Simulation summary

A Se-for-S substitution in tellurium disulfide (C2) (1 in every 16 substituted) was studied in DSH, where its calculated largest energy gap near the Fermi level equals 1.913 eV and its calculated energy separation between the highest filled and lowest empty states equals 1.913 eV.

Within AM05, a Hf-for-Al substitution in rhombohedral perovskite lanthanum aluminium oxide (1 in every 8 substituted) is found to have a calculated largest energy gap near the Fermi level of 3.906 eV and a calculated energy separation between the highest filled and lowest empty states of 0.000 eV. As measured, undoped LaAlO3 (R-3c) has a band gap of 5.6 eV (single crystal, optical measurement).

Within DFT-PBEsol, Al1 Ir1 Mg1 Zr1 (F-43m) is found to have a calculated largest energy gap near the Fermi level of 0.982 eV and a calculated energy separation between the highest filled and lowest empty states of 0.982 eV.

Within DFT-PBEsol, Ga substituting for Nb in Ba2LaNbO6 (C2/m) (1 in 4) is found to have a calculated largest energy gap near the Fermi level of 2.892 eV and a calculated energy separation between the highest filled and lowest empty states of 0.000 eV.

Mg2Cd3HgTe6 (P3m1) was studied in DFT-HSE06, where its calculated largest energy gap near the Fermi level equals 1.284 eV and its calculated energy separation between the highest filled and lowest empty states equals 1.284 eV.

caesium lead bromide (Cmcm) was studied in DD-r2SCANH, where its calculated largest energy gap near the Fermi level equals 4.745 eV and its calculated energy separation between the highest filled and lowest empty states equals 4.745 eV.

A Ca-for-Na substitution in Br4 In1 K2 Na1 (P2/m) (1 in every 4 substituted) was studied in DFT-PBEsol, where its calculated largest energy gap near the Fermi level equals 2.672 eV and its calculated energy separation between the highest filled and lowest empty states equals 0.000 eV.

Within SCAN, Cd1 Mg1 O4 Zn2 (I-42m) is found to have a calculated largest energy gap near the Fermi level of 1.256 eV and a calculated energy separation between the highest filled and lowest empty states of 1.256 eV.

Neutral interstitial Li in Ag3 Rb1 Te2 (P-3m1) (periodic cell with 36 atoms) was studied in DFT-HSE06, where its calculated largest energy gap near the Fermi level equals 2.208 eV and its calculated energy separation between the highest filled and lowest empty states equals 0.000 eV.

A neutral Al vacancy in Al2Si2O7 (P21/c) (44-atom cell) was studied in r2SCANh, where its calculated largest energy gap near the Fermi level equals 4.381 eV, its calculated energy separation between the highest filled and lowest empty states equals 0.204 eV, its total magnetic moment per cell equals 3 μB and its maximum site-projected spin moment equals 0.684 μB.

A Cd-for-Li substitution in Ac1 Bi2 K1 Li2 (P-3m1) (1 in every 8 substituted) was studied in DFT-HSE06, where its calculated largest energy gap near the Fermi level equals 0.516 eV and its calculated energy separation between the highest filled and lowest empty states equals 0.000 eV.

CuAu-ordered copper indium disulfide was studied in DFT-HSE06, where its calculated largest energy gap near the Fermi level equals 1.160 eV and its calculated energy separation between the highest filled and lowest empty states equals 1.160 eV. Experiment gives CuInS2 (I-42d) a band gap of 1.56 eV (powder, optical transmission).

BaMnPtO6 (P312) was studied in ωB97X (remark: doubtful), where its calculated largest energy gap near the Fermi level equals 5.762 eV and its calculated energy separation between the highest filled and lowest empty states equals 5.762 eV.

B1 C1 Na1 (P63/mmc) was studied in DFT-HSE06, where its calculated largest energy gap near the Fermi level equals 1.835 eV and its calculated energy separation between the highest filled and lowest empty states equals 1.835 eV.

MgAl2GeN4 (Pm) was studied in HLE17, where its calculated largest energy gap near the Fermi level equals 2.716 eV and its calculated energy separation between the highest filled and lowest empty states equals 2.716 eV.

Neutral interstitial H in Cd4 S1 Se1 Te2 (P-4m2) (periodic cell with 32 atoms) was studied in DFT-HSE06, where its calculated largest energy gap near the Fermi level equals 1.323 eV and its calculated energy separation between the highest filled and lowest empty states equals 0.000 eV.

Within DFT-PBEsol, Ag substituting for Mg in post-perovskite MgGeO3 (Cmcm) (1 in 6) is found to have a calculated largest energy gap near the Fermi level of 1.446 eV and a calculated energy separation between the highest filled and lowest empty states of 0.270 eV. In experiments on undoped MgGeO3 (Pbca), the optical gap is 5.68 eV (polycrystal, 295 K, diffuse reflectance).

Within DFT (LDA), In substituting for Hg in Sr2HgO2Br2 (C2/m) (1 in 4) is found to have a calculated largest energy gap near the Fermi level of 2.208 eV and a calculated energy separation between the highest filled and lowest empty states of 0.000 eV.

Within DFT-HSE06, a Sb-for-Te substitution in Cu1 In1 S1 Te1 (Cc) (1 in every 8 substituted) is found to have a calculated largest energy gap near the Fermi level of 0.752 eV and a calculated energy separation between the highest filled and lowest empty states of 0.000 eV.

A neutral H interstitial in Sr3Bi2 (R-3c) (30-atom cell) was studied in DSH (remark: doubtful), where its calculated largest energy gap near the Fermi level equals 0.717 eV.

zinc aluminum telluride (P-42m) was studied in DFT-r2SCAN, where its calculated largest energy gap near the Fermi level equals 2.002 eV and its calculated energy separation between the highest filled and lowest empty states equals 2.002 eV.

An Ag-for-Si substitution in chalcopyrite magnesium silicon arsenide (1 in every 16 substituted) was studied in DFT (LDA), where its calculated largest energy gap near the Fermi level equals 0.850 eV and its calculated energy separation between the highest filled and lowest empty states equals 0.000 eV. In experiments on undoped MgSiAs2 (I-42d), the band gap is 1.83 eV.

Within DD-r2SCANH, a vanadium-for-Ga substitution in zinc-blende gallium monophosphide (1 in every 27 substituted) (remark: doubtful: the step to a band edge, which was taken from another method's bands, may not hold here) is found to have a calculated largest energy gap near the Fermi level of 1.789 eV and a calculated energy separation between the highest filled and lowest empty states of 1.789 eV. Experimentally, GaP (F-43m) has a band gap of 2.24 eV (p-type).

Within DFT-HSE06, a neutral Pb vacancy (site 3 of 3) in Pb3Zn2S5 (Cm) (30-atom cell) is found to have a calculated largest energy gap near the Fermi level of 1.848 eV and a calculated energy separation between the highest filled and lowest empty states of 0.000 eV.

A Br-for-O substitution (site 2 of 3) in O8 Sn3 Sr2 (C2/m) (1 in every 16 substituted) was studied in SCAN+rVV10, where its calculated largest energy gap near the Fermi level equals 2.547 eV and its calculated energy separation between the highest filled and lowest empty states equals 0.000 eV.

An O-for-Cl substitution in Cl2 Cs2 F4 Se1 (I4/m) (1 in every 8 substituted) was studied in PBE0 (remark: doubtful), where its calculated largest energy gap near the Fermi level equals 2.481 eV.

As4 Cd2 Ge1 (Pnma) was studied in DFT-HSE06 (remark: doubtful: the k-points may have missed a band edge, or a crossing of bands), where its calculated largest energy gap near the Fermi level equals 0.826 eV and its calculated energy separation between the highest filled and lowest empty states equals 0.826 eV.

Neutral interstitial H in Au2 Ba1 O2 (I41/amd) (periodic cell with 30 atoms) was studied in DFT-HSE06, where its calculated largest energy gap near the Fermi level equals 0.833 eV, its calculated energy separation between the highest filled and lowest empty states equals 0.762 eV, its total magnetic moment per cell equals 1 μB and its maximum site-projected spin moment equals 0.148 μB.

Within DFT-HSE06, Cd1 Cl3 F1 Rb2 (Immm) is found to have a calculated largest energy gap near the Fermi level of 4.938 eV and a calculated energy separation between the highest filled and lowest empty states of 4.938 eV.

Within DFT-HSE06, a Ni-for-Co substitution in zinc cobaltite (I41/amd) (1 in every 8 substituted) is found to have a calculated largest energy gap near the Fermi level of 1.287 eV, a calculated energy separation between the highest filled and lowest empty states of 1.287 eV, a total magnetic moment per cell of 1 μB and a maximum site-projected spin moment of 0.886 μB. In experiments on ZnCo2O4 (Fd-3m), the band gap is 1.3 eV (film, x-ray photoemission and absorption with optical spectroscopy).

Within r2SCANh, a S-for-Te substitution in TlSe-type In0.5Ga0.5Te (I4/mcm) (25% S-doped) is found to have a calculated largest energy gap near the Fermi level of 0.403 eV and a calculated energy separation between the highest filled and lowest empty states of 0.403 eV.

Mg1 Pb4 S5 (Immm) was studied in DFT-HSE06, where its calculated largest energy gap near the Fermi level equals 0.951 eV and its calculated energy separation between the highest filled and lowest empty states equals 0.951 eV.